First-principles data

Crystal & Space group & Case & Method & Remark & Result & measured \\
\hline
Zn$_{3}$Ca$_{2}$ & P$\bar{3}$m1, trigonal & - & PET-OMat-S (machine-learned potential) & - & formation energy -0.17 eV/atom & - \\
Zn$_{2}$CdS$_{3}$ & Cc, monoclinic & P = 8 GPa & DFT-HSE06 & - & calculated band gap 3.12 eV & - \\
SiSSe & Ima2, orthorhombic & (010) biaxial strain, ε = -1% & HSE06+D3 & - & calculated band gap 3.43 eV & - \\
NbWTe4 & P2/m & - & DFT-HSE06 & - & density of states within about 0.2 eV of the Fermi level 0.391 states/eV per atom & - \\
CdLaCsTe$_{3}$ & Cmcm, orthorhombic & - & SevenNet-l3i5 (machine-learned potential) & - & volume 41.8 Å³/atom & volume = 39.28 Å³/atom (293 K, diffraction) \\
Bi$_{2}$KCsO$_{4}$ & C2, monoclinic & - & SevenNet-0 (machine-learned potential) & - & formation energy -1.38 eV/atom & - \\
LiSc2O3H & Immm & - & MACE-MPA-0 (machine-learned potential) & - & volume 8.8 Å³/atom & - \\
PbCaF4 & I41/amd & - & DFT-HSE06 & - & volume 15.6 Å³/atom & - \\
Nb$_{4}$C$_{2}$SiSn & P$\bar{6}$m2, hexagonal & - & PET-OMAD-S (machine-learned potential) & - & elastic constant C44 122.6 GPa; Poisson's ratio (Hill average) 0.284; longitudinal speed of sound in a polycrystal 6.174 km/s; transverse speed of sound in a polycrystal 3.390 km/s; elastic Debye temperature 460.0 K & - \\
AlLaTe$_{2}$ & Pm, monoclinic & under uniaxial strain of -2.4% in the [001] direction & DFT (LDA) & without LO-TO splitting & highest zone-center phonon frequency 293 cm-1 & - \\
GaBAsSb & Cc, monoclinic & - & PET-OMAD-S (machine-learned potential) & - & volume 19.9 Å³/atom & - \\
HfZr2WN4 & P2/m & - & rMS-RPBEl & - & density of states within about 0.2 eV of the Fermi level 0.320 states/eV per atom & - \\
ZnCuLiMg & F$\bar{4}$3m, cubic & - & DFT-HSE06 & - & bulk modulus 49 GPa & - \\
AlCr$_{3}$ & Fm$\bar{3}$m, cubic & - & SevenNet-0 (machine-learned potential) & - & lowest optical phonon at the zone centre (negative if imaginary) -76.02 cm⁻¹ & - \\
Pt$_{3}$Hf$_{2}$Ca & P4/mmm, tetragonal & - & DFT-HSE06 & - & calculated band gap 0.00 eV & - \\
KBrCl$_{2}$ & R$\bar{3}$m, rhombohedral & - & DFT-HSE06 & - & volume 30.4 Å³/atom & - \\